Calculated properties

1. Ti$_{10}$CdIn (C2/m), -1% uniaxial deformation along [100]: r2SCAN meta-GGA (remark: without LO-TO splitting) highest-frequency Γ mode without LO–TO splitting 264 cm^-1
2. LiCu2BiS4 (I-42m), -0.75% biaxial strain in the (001) plane: GGA-PBEsol (remark: without LO-TO splitting) highest-frequency Γ mode without LO–TO splitting 429 cm^-1
3. Ge$_5$SSe$_2$Te$_2$ (R3m), biaxially strained by +2% in the (0001) plane: PET-OMat-S (machine-learned potential) (remark: without LO-TO splitting) highest-frequency Γ mode without LO–TO splitting 225 cm^-1
4. K4H2ClBr (P2/m), +3% biaxial strain in the (001) plane: PBEsol+D3 (remark: without LO-TO splitting) highest-frequency Γ mode without LO–TO splitting 583 cm^-1
5. In$_3$GaAl$_2$Sb$_6$ (P-4m2): GGA-PBEsol (remark: without LO-TO splitting) highest-frequency Γ mode without LO–TO splitting 314 cm^-1
6. Pt$_2$NiCuAl$_2$ (R3m): GGA-PBEsol (remark: without LO-TO splitting) highest-frequency Γ mode without LO–TO splitting 326 cm^-1
7. ScV$_5$ (Cmmm): r2SCAN meta-GGA (remark: without LO-TO splitting) highest-frequency Γ mode without LO–TO splitting 274 cm^-1
8. Au$_3$Ag$_2$ (Immm): SevenNet-0 (machine-learned potential) (remark: without LO-TO splitting) highest-frequency Γ mode without LO–TO splitting 119 cm^-1
9. WC-type TaC (P-6m2), +2.25% shear strain between [11-20] and [1-100]: r2SCAN meta-GGA (remark: without LO-TO splitting) highest-frequency Γ mode without LO–TO splitting 504 cm^-1
10. Cu2CdSiSeTe3 (Cm), -1% uniaxial strain along [100]: HSE06 hybrid DFT (remark: without LO-TO splitting) highest-frequency Γ mode without LO–TO splitting 388 cm^-1
11. K$_2$GeCl$_6$ (I4/m), under +1.5% shear between [100] and [001]: r2SCAN meta-GGA (remark: without LO-TO splitting) highest-frequency Γ mode without LO–TO splitting 315 cm^-1
12. MgCa$_3$O$_4$ (P-43m): r2SCAN meta-GGA (remark: without LO-TO splitting) highest-frequency Γ mode without LO–TO splitting 477 cm^-1
13. Sn$_7$C (P-43m), under +3% shear between [001] and [110]: r2SCAN meta-GGA (remark: without LO-TO splitting) highest-frequency Γ mode without LO–TO splitting 437 cm^-1
14. CaWO$_4$ (P2/c): r²SCAN+D3(BJ)-ATM (remark: without LO-TO splitting) highest-frequency Γ mode without LO–TO splitting 915 cm^-1; vs measured: CaWO4 (I41/a): highest zone-centre phonon 911 cm⁻¹ (room-temperature Raman scattering)
15. Cd$_2$Zn$_3$S$_2$Se$_3$ (R3m), (11-20) biaxial strain, ε$_∥$ = +2%, ε$_⊥$ = 0: GGA-PBEsol (remark: without LO-TO splitting) highest-frequency Γ mode without LO–TO splitting 304 cm^-1
16. Ca$_2$YS$_3$ (P-3m1), +1.5% uniaxial deformation along [0001]: GGA-PBEsol (remark: without LO-TO splitting) highest-frequency Γ mode without LO–TO splitting 305 cm^-1
17. Ca$_2$HgPb (Fm-3m): MACE-MPA-0 (machine-learned potential) (remark: without LO-TO splitting) highest-frequency Γ mode without LO–TO splitting 150 cm^-1
18. TaAuAl (P63/mmc): r2SCAN meta-GGA (remark: without LO-TO splitting) highest-frequency Γ mode without LO–TO splitting 330 cm^-1
19. AgInGeO$_4$ (I-4): GGA-PBEsol (remark: without LO-TO splitting) highest-frequency Γ mode without LO–TO splitting 756 cm^-1
20. Hf3TaN (Pm-3m): SG4 (remark: without LO-TO splitting) highest-frequency Γ mode without LO–TO splitting 547 cm^-1
21. Ga$_3$AlP$_2$Sb$_2$ (R3m): GGA-PBEsol (remark: without LO-TO splitting) highest-frequency Γ mode without LO–TO splitting 425 cm^-1
22. CdIr$_2$Sn$_2$ (P-3m1), biaxially strained by +1% in the (0001) plane: HISS (remark: without LO-TO splitting) highest-frequency Γ mode without LO–TO splitting 210 cm^-1
23. C49-TiSi$_2$, +1.5% uniaxial deformation along [001]: GGA-PBEsol (remark: without LO-TO splitting) highest-frequency Γ mode without LO–TO splitting 455 cm^-1
24. MgLi$_2$SiTe$_4$ (I-42m), +2% strain along the [100] axis, no transverse cell relaxation: GGA-PBEsol (remark: without LO-TO splitting) highest-frequency Γ mode without LO–TO splitting 374 cm^-1
25. ThTlInF$_6$ (P-6), (0001) biaxial strain, ε$_∥$ = +3%, ε$_⊥$ = 0: r2SCAN meta-GGA (remark: without LO-TO splitting) highest-frequency Γ mode without LO–TO splitting 428 cm^-1
26. CrTe$_2$ (Pa-3): SevenNet-l3i5 (machine-learned potential) (remark: without LO-TO splitting) highest-frequency Γ mode without LO–TO splitting 225 cm^-1
27. Li$_2$TeIBr$_5$ (Cm): optB88-vdW (remark: without LO-TO splitting) highest-frequency Γ mode without LO–TO splitting 271 cm^-1
28. Ga$_3$GeCN$_3$ (Pm), with the lattice vectors of Ga$_3$SiCN$_3$: r²SCAN+D3(BJ)-ATM (remark: without LO-TO splitting) highest-frequency Γ mode without LO–TO splitting 801 cm^-1
29. GaB$_2$P$_3$ (Imm2): PET-MAD-S 1.6 (machine-learned potential) (remark: without LO-TO splitting) highest-frequency Γ mode without LO–TO splitting 728 cm^-1
30. Al3GaInSb5 (Imm2): r2SCAN meta-GGA (remark: without LO-TO splitting) highest-frequency Γ mode without LO–TO splitting 335 cm^-1
31. CsLuO$_2$ (P6$_3$/mmc): GGA-PBEsol (remark: without LO-TO splitting) highest-frequency Γ mode without LO–TO splitting 476 cm^-1
32. Al2B2P3As (P3m1), +3% shear strain between [0001] and [11-20]: r2SCAN meta-GGA (remark: without LO-TO splitting) highest-frequency Γ mode without LO–TO splitting 730 cm^-1